With DD-PBE0, we obtain for tetragonal NbGaPb2O6 (space group #123) a computed bandgap of 2.22 eV.
With GGA-PBEsol, we obtain for scheelite-type CaMoO4 (space group I41/a) a formation energy of -2.63 eV/atom. In the lab, CaMoO4 (I41/a) shows a formation enthalpy of -2.671 eV/atom (298 K, Kubaschewski's thermochemical tables).